Simulation summary

Compound  Space group  Case  Theory  Formation energy [eV/atom]  measured
Al3NbO6  C2/c  no spin  r2SCAN meta-GGA  -3.07  -
GaMoTe2  P-1, No. 2  -  r2SCAN+rVV10  -0.10  -
LiMn2O4  P4332, No. 212  -  r2SCAN+U  -2.06  LiMn2O4 (Fd-3m): formation enthalpy -1381 kJ/mol (298 K)
CuHg3AlO5  P1, No. 1  -  r2SCAN+rVV10  -1.19  -
Ni2MoS5  Pm  -  r2SCAN+rVV10  -0.52  -
Cu5AlO4  R-3m, No. 166  -  r2SCAN meta-GGA  -1.14  -
Mo3Re2C4  P63/mmc, No. 194  -  r2SCAN meta-GGA  -0.13  -
CaZn3S4  P63/mmc, No. 194  -  r2SCAN meta-GGA  -1.04  -
Zr2Te3F2  P21, No. 4  -  r2SCAN+rVV10  -2.08  -
YMn2Si2  I4/mmm, No. 139  -  r2SCAN meta-GGA  -0.63  -
YTiN2  P3, No. 143  -  r2SCAN meta-GGA  -1.87  -
Ge2Bi5  C2/m, No. 12  -  r2SCAN+rVV10  0.16  -